* marcasite-type iron diselenide (#58): GGA-PBEsol volume 15.9 Å³ per atom; vs experiment: volume 16.51 Å³/atom (148 K, diffraction)
* B1 silver chloride, +2.25% shear deformation between [110] and [001]: GFN1-xTB (tight binding) energy relative to the unstrained cell 0.085 meV/atom, shear stress 0.059 GPa
* YSc₂N₃ (#11): SCAN (remark: doubtful: it includes the strain energy of another functional's geometry) formation energy -2.12 eV per atom
* LaAu (Cmcm): SevenNet-0 (machine-learned potential) volume 28.2 Å³ per atom
* Ag2PbSbI (P3m1): r²SCAN+rVV10 formation energy -0.16 eV per atom
* SiNbN2 (I41/amd): GGA-PBE density 6.207 g/cm³, mean distance to the nearest neighbour 1.967 Å, lattice constant a 4.367 Å, lattice constant c 8.364 Å, mean distance from the Si site to its 6 nearest neighbours 2.092 Å
* ScRuGe (#189), biaxial ε∥ = -2.4%, (0001) plane: PET-OMat-S (machine-learned potential) volume 16.3 Å³ per atom
* Mg4HfSnO8 (P2/m): GGA-PBE volume 11.5 Å³ per atom
* ScLuAl₂O₆ (#121): LAK (remark: doubtful: it includes the strain energy of another functional's geometry) formation energy -3.46 eV per atom
* MnPtNi₆ (#123), P = 5 GPa: GGA-PBE density of states within about 0.2 eV of the Fermi level 1.481 states/eV per atom, spin polarisation near the Fermi level -42.51 %, largest spin moment on one atom 3.227 μB
* α-quartz germanium dioxide (#154), biaxial ε∥ = +1.2%, (0001) plane: GGA-PBE static dielectric constant 6.3; vs experiment: unstrained GeO2 (phase not stated): static permittivity 7.44 (in the basal plane, 298 K, infrared)
* ordered MnS₀.₅Se₀.₅ (#12): GGA-PBEsol (remark: doubtful: the gap is so narrow that the bands may be inverted) hole mass (harmonic mean over directions) 0.192 m_e
* TiTaN (#65): PET-OMat-S (machine-learned potential) shear modulus (Hill average) 118.8 GPa, Young's modulus (Hill average) 305.5 GPa
* copper metavanadate (#2), biaxial ε∥ = +1.5%, (010) plane: GGA-PBEsol lattice constant a 3.642 Å, lattice constant b 4.931 Å, lattice constant c 6.800 Å, density 3.755 g/cm³, mean distance to the nearest neighbour 1.738 Å, shortest distance from V to its first shell of neighbours 1.659 Å; vs experiment: CuV2O6 (triclinic, P-1): a = 9.168, b = 3.543, c = 6.478 Å (crystal structure determination, on the paper's own axes)
* ordered Ge₀.₂₅Si₀.₇₅ (#8), uniaxially strained by +1.5% along [100], zero transverse strain: GGA-PBEsol calculated band gap 0.39 eV
* SnGe₅ (#12), biaxial ε∥ = -0.5%, (001) plane: GGA-PBE volume 25.7 Å³ per atom
* Au₃Cu₅Sb₈ (#164), biaxial ε∥ = -2%, (0001) plane: r²SCAN lattice constant a 4.193 Å, lattice constant c 21.53 Å, density 9.534 g/cm³, mean distance to the nearest neighbour 2.687 Å, shortest distance from Au to its first shell of neighbours 2.739 Å, longest distance from Au to its first shell of neighbours 2.860 Å
* GdPd₃ (#221), biaxial ε∥ = +0.8%, (110) plane: r²SCAN calculated band gap 0.00 eV
* PbSrTi₂O₆ (#225): PBEsol0 calculated smallest direct gap 4.124 eV
* InGa3N4 (P3m1), -2% uniaxial strain along [0001]: GGA-PBEsol electron effective mass 0.12 electron masses
* AgAl (#59), biaxial ε∥ = -1.2%, (010) plane: EAM (force field) (remark: doubtful: it relaxed to a cell whose proportions differ from the given one's by over 8%) energy relative to the unstrained cell 1.569 meV/atom, mean in-plane stress, positive in tension -1.283 GPa
* ZrTa₂C₃ (#12), C2/m ordering, 44% unlike pairs: GGA-PBEsol formation energy -0.79 eV per atom
* PdFe₃ (#12): MACE-MPA-0 (machine-learned potential) (remark: not the ground state) formation energy 0.10 eV per atom
* CuPt-ordered InP₀.₅As₀.₅ (#160): PBE+D3(BJ) energy relative to the P3m1 structure -1.53 meV/atom
* lead chloride, 2D sheet: PBE0@PBE electron affinity 3.56 eV
* 2H-aluminum nitride, (0001)-plane biaxial strain: +2%, cell clamped out of plane: GW (G₀W₀@LDA) calculated band gap 5.16 eV; vs experiment: unstrained AlN (wurtzite, P63mc): band gap 6.28 eV (300 K)
* CuMgS₂ (#115): PET-OMat-S (machine-learned potential) volume 20.4 Å³ per atom
* CuNi₂O₃ (#139): MACE-MPA-0 (machine-learned potential) energy relative to the Cmmm order 4.089 meV/atom
* Pd₃PtGe₂Si₂ (#6), -0.5% [100] uniaxial strain: GGA-PBEsol volume 15.3 Å³ per atom
* Li₂Ag₄S₃ (#164): r²SCAN+D3(BJ) (remark: doubtful) density of states within about 0.2 eV of the Fermi level 0.066 states/eV per atom
* LiCdF3 (Pm-3m): PET-MAD-S 1.6 (machine-learned potential) bulk modulus 67 GPa
* Re₂N₃F₃ (#5), +0.75% [001] uniaxial strain: PET-MAD-S 1.6 (machine-learned potential) energy relative to the unstrained cell 0.270 meV/atom, uniaxial stress, positive in tension 0.892 GPa